Simulation summary

| compound | space group | case | functional | result | expt. |
|---|---|---|---|---|---|
| SrIrB (strontium iridium boride) | Cmce, no. 64 | - | r²SCAN | unscreened Drude plasma frequency ħω_p 2.55 eV; minimum unscreened plasma energy over polarizations 1.32 eV; energy of the lowest plasmon mode 10.91 eV; absorptance averaged over the solar spectrum in the opaque limit 52 %; visible light transmission (VLT) through a 10 nm film 37 %; spectral width of the hyperbolic regime 0.00 eV | - |
| intermetallic La3Sc7Ir4 | C2/m, no. 12 | - | r²SCAN | La 5d partial density of states at the Fermi level per eV per La atom 1.12; La 4f partial density of states at the Fermi level per eV per La atom 0.093; Sc 3d partial density of states at the Fermi level per eV per Sc atom 0.96; Ir 5d partial density of states at the Fermi level per eV per Ir atom 0.18 | - |
| Li2ZnGeS4 | Pna2_1, no. 33 | - | r²SCAN | normalized first moment of the occupied S 3p projected density of states about the VBM -1.81 eV | - |
| Sr3IrGe3 (strontium iridium germanide) | Cmcm, no. 63 | - | r²SCAN | number of electrons in occupied 5d states per Ir atom 8.3; occupied Ir 5d band center relative to the Fermi level -2.33 eV; number of electrons in occupied 4s states per Ge atom 1.6; occupied Ge 4s band center relative to the Fermi level -8.34 eV; number of electrons in occupied 4p states per Ge atom 3.4; occupied Ge 4p band center relative to the Fermi level -2.27 eV | - |
| Fr5ReO6 | C2/m | - | r²SCAN | average net Bader charge per Fr atom 0.85 e; average net Bader charge per Re atom 3.06 e; average net Bader charge per O atom -1.22 e | - |
| intermetallic Ti6Nb5Au | Immm, no. 71 | - | r²SCAN | distance between the nearest titanium and niobium atoms 2.76 angstrom; distance between the nearest titanium and gold atoms 2.83 angstrom | - |
| SrZn2MnF8 | I-4 | - | r2SCAN+U | electron density-of-states effective mass 0.32 m0; effective density of states in the conduction band at 300 K 4.5e+18 cm^-3; energy offset of the next same-spin conduction band 3.94 eV; ΔE from CBM to opposite-spin CBM 0.30 eV; hole effective mass mh* 13 m0; mdh* 13 m0 | - |
| Ag2Cr3TaS8 (silver chromium tantalum sulfide) | R-3m, no. 166 | - | r2SCAN shifted to the HSE06 gap | calculated E_onset − Eg 0.19 eV; absorption threshold for vertical transitions at α = 10 μm⁻¹ 1.32 eV; direct absorption coefficient at 589 nm 16 per μm; ideal solar cell efficiency η (thickness L = 0.5 μm, direct absorption) 19.7 % | - |
| CrBr3 | R-3 | - | HSE06 | calculated band gap 3.0 eV | optical gap 1.48 eV (1.6 K, photoluminescence) |
| Tl2CoCr2Se6 | C2/m | - | r²SCAN | ρλ along the worst axis 65.3 ×10⁻¹⁶ Ω m²; charge-current spin polarization Pj 31 % | - |
| ordered Hf0.75Zr0.25 | Imm2, no. 44 | - | r²SCAN | bare plasma frequency ωpl 4.07 eV; square root of the mean-square Fermi velocity 4.76 ×10⁵ m/s; figure of merit ρ0λ 14.7 ×10⁻¹⁶ Ω m²; lowest Drude plasma frequency 4.06 eV; largest intraband plasma frequency 4.08 eV; resistivity–mean free path product along the best axis 13.5 ×10⁻¹⁶ Ω m² | - |
| CaAu3InAl | C2/c | - | r²SCAN | D(EF) with spin-orbit interaction 0.35 per eV per atom | - |
| K4Si(P2S6)2 | C2/c, no. 15 | - | r2SCAN+rVV10 | mean K Bader volume 21.9 Å3; mean Si Bader volume 5.8 Å3; mean P Bader volume 10.9 Å3; mean S Bader volume 32.7 Å3 | - |
| intermetallic Ba8In2Sn | C2/m, no. 12 | Sn-119 Moessbauer spectrometry | r²SCAN | Sn Mössbauer isomer shift with respect to CaSnO3 or SnO2 2.01 mm/s; quadrupole splitting ΔEQ of Sn 0.71 mm/s; EFG tensor eigenvalue Vzz for Sn -8.01 ×10²¹ V/m²; quadrupole asymmetry parameter for tin 0.67 | - |
| intermetallic Y2Ni5Zn5 | Pmmm, no. 47 | - | r²SCAN | absorptive part of the interband relative permittivity at 0.5 eV 81; absorptive part of the interband relative permittivity at 0.75 eV 45; absorptive part of the interband relative permittivity at 1 eV 29; absorptive part of the interband relative permittivity at 1.25 eV 20; absorptive part of the interband relative permittivity at 1.5 eV 19; absorptive part of the interband relative permittivity at 2 eV 16 | - |
| Zr3InS (zirconium indium sulfide) | C2/m, no. 12 | - | r²SCAN | formation energy per atom -0.9 eV per atom | - |